Calculated properties

Experimentally, Ba3(PO4)2 (R-3m) has a volume of 14.64 Å³/atom (diffraction).
Task: estimate the AFQMC on the volume (with the RPA's size correction) result for Ba3(PO4)2 (R-3m).
Answer: bulk modulus from auxiliary-field quantum Monte Carlo 82.2 GPa, equilibrium volume V0 from auxiliary-field QMC 14.55 Å3/atom and relative change in cell volume on going from DFT to auxiliary-field QMC -1.2 %

Task: estimate the AFQMC on the volume (with the RPA's size correction) result for Zn₃NaRbO₄ (Cm).
Answer: bulk modulus from auxiliary-field quantum Monte Carlo 97.1 GPa, equilibrium volume V0 from auxiliary-field QMC 13.77 Å3/atom and relative change in cell volume on going from DFT to auxiliary-field QMC 0.6 %

Q: What does AFQMC on the volume (with the RPA's size correction) give for BeNa₂Se₂ (Ibam)?
A: The bulk modulus from auxiliary-field quantum Monte Carlo is 34.2 GPa, the equilibrium volume V0 from auxiliary-field QMC is 20.96 Å3/atom and the relative change in cell volume on going from DFT to auxiliary-field QMC is -0.5 %.

Experimentally, ZnSiO3 (R-3) has a bulk modulus of 216 GPa (powder, static compression to 12 GPa). Experimentally, ZnSiO3 (C2/c) has a volume of 11.05 Å³/atom (diffraction).
Task: estimate the AFQMC on the volume (with the RPA's size correction) result for ilmenite-type zinc metasilicate (R3̄).
Answer: bulk modulus from auxiliary-field quantum Monte Carlo 198 GPa, equilibrium volume V0 from auxiliary-field QMC 9.00 Å3/atom and relative change in cell volume on going from DFT to auxiliary-field QMC 0.4 %

Q: What does AFQMC on the volume (with the RPA's size correction) give for CaB2C6 (Fmm2)?
A: The bulk modulus from auxiliary-field quantum Monte Carlo is 94.9 GPa, the equilibrium volume V0 from auxiliary-field QMC is 11.39 Å3/atom and the relative change in cell volume on going from DFT to auxiliary-field QMC is -0.1 %.

Task: estimate the AFQMC on the volume (with the RPA's size correction) result for ZnAl2GeN4 (I-42m).
Answer: bulk modulus from auxiliary-field quantum Monte Carlo 194 GPa, equilibrium volume V0 from auxiliary-field QMC 10.96 Å3/atom and relative change in cell volume on going from DFT to auxiliary-field QMC 1.0 %

Q: What does AFQMC on the volume (with the RPA's size correction) give for AlZn₂AgO₄ (I4̄2m)?
A: The bulk modulus from auxiliary-field quantum Monte Carlo is 134.2 GPa, the equilibrium volume V0 from auxiliary-field QMC is 12.21 Å3/atom and the relative change in cell volume on going from DFT to auxiliary-field QMC is 0.8 %.

Task: estimate the AFQMC on the volume (with the RPA's size correction) result for CsNaCdS2 (I-4m2).
Answer: bulk modulus from auxiliary-field quantum Monte Carlo 21.9 GPa, equilibrium volume V0 from auxiliary-field QMC 27.29 Å3/atom and relative change in cell volume on going from DFT to auxiliary-field QMC -2.9 %

Q: What does AFQMC on the volume (with the RPA's size correction) give for Zn₂TeO₅ (C2/c)?
A: The bulk modulus from auxiliary-field quantum Monte Carlo is 151.2 GPa, the equilibrium volume V0 from auxiliary-field QMC is 11.13 Å3/atom and the relative change in cell volume on going from DFT to auxiliary-field QMC is -0.4 %.

Q: What does AFQMC on the volume (with the RPA's size correction) give for CuCaSF (P4/nmm)?
A: The bulk modulus from auxiliary-field quantum Monte Carlo is 82.2 GPa, the equilibrium volume V0 from auxiliary-field QMC is 15.11 Å3/atom and the relative change in cell volume on going from DFT to auxiliary-field QMC is 2.2 %.

Experiment gives NbBO4 (I41/amd) a volume of 8.81 Å³/atom (diffraction).
Task: estimate the AFQMC on the volume (with the RPA's size correction) result for schiavinatoite (NbBO₄).
Answer: bulk modulus from auxiliary-field quantum Monte Carlo 277.2 GPa, equilibrium volume V0 from auxiliary-field QMC 8.80 Å3/atom and relative change in cell volume on going from DFT to auxiliary-field QMC -0.2 %

Task: estimate the AFQMC on the volume (with the RPA's size correction) result for AlCu₂BS₄ (I4̄).
Answer: bulk modulus from auxiliary-field quantum Monte Carlo 96.4 GPa, equilibrium volume V0 from auxiliary-field QMC 16.19 Å3/atom and relative change in cell volume on going from DFT to auxiliary-field QMC 0.2 %

Experiment gives ZnGeP2 (I-42d) a bulk modulus of 79 GPa (energy-dispersive x-ray diffraction in a diamond anvil cell) and a volume of 20.05 Å³/atom (diffraction).
Task: estimate the AFQMC on the volume (with the RPA's size correction and r2SCAN's curve) result for chalcopyrite zinc germanium phosphide (I4̄2d).
Answer: bulk modulus from auxiliary-field quantum Monte Carlo 88.9 GPa and equilibrium volume V0 from auxiliary-field QMC 19.93 Å3/atom

As measured, Mg3As2 (Pn-3m) has a volume of 22.70 Å³/atom (diffraction).
Task: estimate the AFQMC on the volume (with the RPA's size correction) result for β-magnesium arsenide.
Answer: bulk modulus from auxiliary-field quantum Monte Carlo 55.8 GPa, equilibrium volume V0 from auxiliary-field QMC 21.19 Å3/atom and relative change in cell volume on going from DFT to auxiliary-field QMC 0.1 %

When BP (F-43m) is measured, the volume is 11.68 Å³/atom (diffraction). When BP (cubic zinc-blende, F-43m) is measured, the bulk modulus is 179 GPa (single crystal, 300 K, single-crystal synchrotron XRD in diamond anvil cell).
Task: estimate the AFQMC on the volume (with the RPA's size correction) result for wurtzite boron phosphide.
Answer: bulk modulus from auxiliary-field quantum Monte Carlo 170.6 GPa, equilibrium volume V0 from auxiliary-field QMC 11.66 Å3/atom and relative change in cell volume on going from DFT to auxiliary-field QMC -0.2 %

Q: What does AFQMC on the volume (with the RPA's size correction) give for AlYCO (P6₃mc)?
A: The bulk modulus from auxiliary-field quantum Monte Carlo is 164.7 GPa, the equilibrium volume V0 from auxiliary-field QMC is 13.39 Å3/atom and the relative change in cell volume on going from DFT to auxiliary-field QMC is 0.1 %.